FeB-type titanium monosilicide (space group Pnma), +0.5% biaxial strain in the (001) plane
functional: r2SCAN
density of states within about 0.2 eV of the Fermi level: 0.276 states/eV per atom
energy relative to the unstrained cell: 0.745 meV/atom
mean in-plane stress, positive in tension: 1.636 GPa

cubic CrAg$_3$Te$_4$ (space group P$\bar{4}$3m)
functional: HSE06
elastic constant C44: 1.13 GPa
largest spin moment on one atom: 3.258 μB
Poisson's ratio (Hill average): 0.415
longitudinal speed of sound in a polycrystal: 1.810 km/s
transverse speed of sound in a polycrystal: 0.691 km/s
elastic Debye temperature: 71.48 K

rhombohedral Cu$_4$Ni$_2$Sn$_3$Sb$_3$ (space group R32), +2% biaxial strain in the (11-20) plane
functional: HSE06
density of states within about 0.4 eV of the Fermi level: 0.335 states/eV per atom
mean in-plane stress, positive in tension: 2.091 GPa

tetragonal Sr$_2$CaRuSe$_6$ (space group I4/m)
functional: rev-vdW-DF2
density of states within about 0.2 eV of the Fermi level: 0.664 states/eV per atom

rhombohedral indium monoselenide
functional: mTASK
computed band gap: 1.6 eV
lab value: band gap 1.35 eV (layered bulk crystal, polytype not specified, optical transmission)

Au2In2Se3S (space group Pm)
functional: HSE06+D3
volume: 27 Å³ per atom

trigonal AlSnO$_3$ (space group P$\bar{3}$1m)
functional: SCAN
remark: doubtful: it includes the strain energy of another functional's geometry
formation energy: -2.4 eV per atom

rhombohedral ordered Ga$_{0.4}$Al$_{0.6}$As (space group R3m)
functional: r2SCAN0
computed band gap: 2.9 eV

Hf3ZrRh2 (space group P4/mmm)
functional: PBEsol
lowest optical phonon at the zone centre (negative if imaginary): 62.09 cm⁻¹
resistivity from phonons at 300 K (in the basal plane): 29.13 μΩ cm
resistivity from phonons at 300 K (along c): 61.78 μΩ cm
electron-phonon coupling constant λ: 0.549
electrons' mean free path at 300 K: 4.020 nm

hexagonal Ti$_2$SeO (space group P$\bar{6}$2m)
functional: MACE-MPA-0 (machine-learned potential)
highest zone-centre vibration of the computed cell: 360.5 cm⁻¹

chalcopyrite zinc tin nitride (space group I$\bar{4}$2d), +2% uniaxial strain along [001]
functional: r2SCAN
energy relative to the unstrained cell: 1.983 meV/atom
uniaxial stress, positive in tension: 2.436 GPa

orthorhombic Cs$_2$Li$_2$TiTe$_4$ (space group C222)
functional: PBEsol
formation energy: -1.0 eV per atom